orthorhombic BeZnSeTe (Pmm2, #25), under biaxial strain of +1.2% in the (100) plane
functional: PBE+D3(BJ)
unit-cell edge length a: 3.922 Å
cell parameter along the b axis: 4.006 Å
unit cell dimension c: 5.788 Å
theoretical density: 5.131 g/cm3
mean nearest-neighbor separation: 2.467 Å
shortest Se nearest-neighbour distance: 2.425 Å

hexagonal Ru2Co3Al5 (P-6m2, #187)
functional: SevenNet-0 (machine-learned potential)
remark: without LO-TO splitting
highest Γ-point phonon frequency: 386 cm-1

wurtzite AlN (P63mc)
functional: PBEsol
remark: without LO-TO splitting
highest Γ-point phonon frequency: 714 cm-1
expt.: AlN (F-43m): highest zone-centre phonon 646 cm⁻¹ (film, infrared spectroscopic ellipsometry)

Nb3ZrO8 (Pmm2)
functional: MACE-MPA-0 (machine-learned potential)
remark: without LO-TO splitting
highest Γ-point phonon frequency: 568 cm-1

GaAlN2 (P4/mmm), -1.6% biaxial strain in the (001) plane
functional: SevenNet-0 (machine-learned potential)
volume per atom: 8.9 Å³/atom

cubic HfTe2 (Fd-3m, #227)
functional: PBEsol
volume per atom: 29.5 Å³/atom

L10 NiCu (P4/mmm, #123)
functional: PBE
in-plane ρλ product: 6.031 10⁻¹⁶ Ω m²
c-axis resistivity–mean free path product: 9.193 10⁻¹⁶ Ω m²
polycrystalline Poisson's ratio ν (Hill average): 0.335
polycrystalline longitudinal elastic wave velocity vl: 5.301 km s⁻¹
S-wave velocity of the polycrystalline material: 2.639 km s⁻¹
Debye temperature (elastic): 392.2 K

tetragonal SrHfBi2Sb4 (P4/mmm, #123), pressurized to 1 GPa
functional: PBEsol
volume per atom: 26.7 Å³/atom

rhombohedral LuAlO3 (R3m, #160)
functional: SevenNet-0 (machine-learned potential)
stiffness matrix element C44: 116.0 GPa
polycrystalline Poisson's ratio ν (Hill average): 0.306
polycrystalline longitudinal elastic wave velocity vl: 6.348 km s⁻¹
S-wave velocity of the polycrystalline material: 3.357 km s⁻¹
Debye temperature (elastic): 495.9 K

Bi2Te3, freestanding sheet, strained +2% along both in-plane axes
functional: LDA
theoretical bandgap energy: 0.75 eV

trigonal Sn3N4 (P31c, #159), uniaxial strain ε = +2.4% along [1-100]
functional: RPBE
theoretical bandgap energy: 0.37 eV
expt.: unstrained Sn3N4 (Fd-3m): band gap 1.6 eV (powder, soft X-ray absorption and emission spectroscopy)

tetragonal Si2CGe (P-4m2, #115)
functional: PBE
unit-cell edge length a: 3.451 Å
unit cell dimension c: 5.135 Å
theoretical density: 3.824 g/cm3
mean nearest-neighbor separation: 2.079 Å
shortest Si nearest-neighbour distance: 1.995 Å
longest Si–X distance (X = first-shell neighbor): 1.995 Å

cubic HgZn2Sn (F-43m, #216)
functional: PW91
remark: doubtful: the k-mesh, or the interpolation on it, may be too coarse
density of electronic states g(E) within roughly 0.2 eV on either side of the Fermi level: 0.393 states/eV per atom

tetragonal Pb2HfSnO6 (P4/mmm, #123), with the lattice vectors of Pb2TiSnO6
functional: PBE
theoretical bandgap energy: 2.51 eV

rhombohedral Hf2Zr2N3 (R3m, #160), under biaxial strain of -0.8% in the (0001) plane
functional: PBE
density of electronic states g(E) within roughly 0.2 eV on either side of the Fermi level: 0.642 states/eV per atom
elastic strain energy: 2.257 meV atom⁻¹
direction-averaged in-plane stress σip (positive for tension): -3.461 GPa

cubic AlF3 (Pm-3m, #221), under biaxial strain of -1% in the (001) plane
functional: PBEsol
theoretical density: 2.976 g/cm3
mean nearest-neighbor separation: 1.801 Å
shortest F nearest-neighbour distance: 1.795 Å
longest F–X distance (X = first-shell neighbor): 1.818 Å
out-of-plane strain ε⊥ for the (001) orientation: 0.249 %
expt.: unstrained AlF3 (trigonal, R-3c): density 3.1 g/cm³

Pd2Si (P-62m)
functional: r2SCAN
volume per atom: 14.2 Å³/atom
expt.: volume 13.94 Å³/atom (diffraction)

2H-WSe2 (P63/mmc, #194), pressurized to 6 GPa
functional: HSE06@PBE
theoretical bandgap energy: 1.06 eV
expt.: WSe2 (2H, P63/mmc) at ambient pressure: band gap 1.2 eV

tetragonal IrO2 (P42/mnm, #136), under biaxial strain of -0.75% in the (001) plane
functional: MACE-MPA-0 (machine-learned potential)
volume per atom: 11.0 Å³/atom
expt.: unstrained IrO2 (P42/mnm): volume 10.68 Å³/atom (diffraction)

trigonal Mo3Si5C8 (P3m1, #156), under biaxial strain of +1.5% in the (0001) plane, other dimensions fixed
functional: PET-MAD-S 1.6 (machine-learned potential)
elastic strain energy: 7.681 meV atom⁻¹
direction-averaged in-plane stress σip (positive for tension): 7.092 GPa

Ga2SeS (P-6m2)
functional: HSE06@PBE
theoretical bandgap energy: 1.88 eV

cubic Ni4TiGeO8 (F-43m, #216)
functional: PBEsol
highest spin magnetic moment among all atomic sites: 1.516 μ_B

tetragonal Pb3ZrTi2O9 (P4/mmm, #123)
functional: MACE-MPA-0 (machine-learned potential)
formation energy per atom: -2.45 eV atom⁻¹

orthorhombic InGa2Al2P5 (Imm2, #44), under biaxial strain of -3.6% in the (010) plane
functional: LDA
me*: 0.37 mₑ